Computed values

AgGe2Te4 (P-42m, #111)
functional: r²SCAN+rVV10
mean atoms-in-molecules (AIM) basin volume for Ag: 24.4 Å^3
mean atoms-in-molecules (AIM) basin volume for Ge: 22.4 Å^3
mean atoms-in-molecules (AIM) basin volume for Te: 37.9 Å^3

La2Au4ZnAl3 (P-4m2, #115)
functional: r2SCAN meta-GGA
L*: 79
CIE 1976 a* coordinate: -2
yellowness (b*): 3
CIELAB chroma: 3

TiTe2 (R-3m, #166)
functional: r²SCAN+rVV10
wavelength at the reflectance minimum: 630 nm
reflectance at the dip minimum: 26 %

Mg5Ag5Zn2 (R-3m, #166)
functional: r2SCAN meta-GGA
mean Bader charge on magnesium atoms: 1.53 e
mean Bader charge on silver atoms: -1.36 e
mean Bader charge on zinc atoms: -0.44 e

Hg3HfTe2F6 (P-3m1, #164)
functional: r²SCAN+rVV10
Hg 5d PDOS per atom integrated over occupied states: 9.9
VBM-referenced center of mass of the occupied Hg 5d partial DOS: -5.40 eV
Hf 5d PDOS per atom integrated over occupied states: 1.5
VBM-referenced center of mass of the occupied Hf 5d partial DOS: -3.48 eV
Te 5s PDOS per atom integrated over occupied states: 1.9
VBM-referenced center of mass of the occupied Te 5s partial DOS: -10.17 eV

Ba2P2TeO9 (P-1, #2)
functional: r²SCAN shifted to the HSE06 gap
refractive index for 589 nm light polarised at an angle of 24° to the a-axis: 1.73
principal refractive index at 589 nm (53° from b): 1.81
index of refraction at 589 nm for light polarized 35° from the c-axis: 1.82

KGe(CO3)(PO4) (P21, #4)
functional: r2SCAN meta-GGA
effective hole mass along a direction tilted 16° from the normal to the a–b plane: 38 m0
hole effective mass along [010]: 42 m0

Y2Ni2Ag (P4/mbm, #127)
functional: r2SCAN meta-GGA
real permittivity ε′ at 633 nm: -5.4
imaginary relative permittivity (2nk) at 633 nm: 19

Pb7Bi4Se13 (C2/m)
functional: HSE06 hybrid DFT
computed Eg: 0.95 eV
experiment: band gap 0.23 eV (diffuse reflectance)

BaY4Ag5 (P4/mmm, #123)
functional: r2SCAN meta-GGA
imaginary part of the interband dielectric function at 0.5 eV: 88
imaginary part of the interband dielectric function at 0.75 eV: 41
imaginary part of the interband dielectric function at 1 eV: 19
imaginary part of the interband dielectric function at 1.25 eV: 12
imaginary part of the interband dielectric function at 1.5 eV: 5.7
imaginary part of the interband dielectric function at 2 eV: 6.1

RbPb2Ta3O10 (P4/mmm, #123)
functional: r2SCAN meta-GGA
Rb 4p PDOS per atom integrated over occupied states: 6.0
VBM-referenced center of mass of the occupied Rb 4p partial DOS: -9.28 eV
Pb 6s PDOS per atom integrated over occupied states: 1.9
VBM-referenced center of mass of the occupied Pb 6s partial DOS: -5.50 eV
Pb 6p PDOS per atom integrated over occupied states: 0.8
VBM-referenced center of mass of the occupied Pb 6p partial DOS: -3.47 eV

Y6Mg5Sn (Cmmm, #65)
functional: r2SCAN meta-GGA
imaginary part of the interband dielectric function at 0.5 eV: 26
imaginary part of the interband dielectric function at 0.75 eV: 19
imaginary part of the interband dielectric function at 1 eV: 19
imaginary part of the interband dielectric function at 1.25 eV: 23
imaginary part of the interband dielectric function at 1.5 eV: 27
imaginary part of the interband dielectric function at 2 eV: 18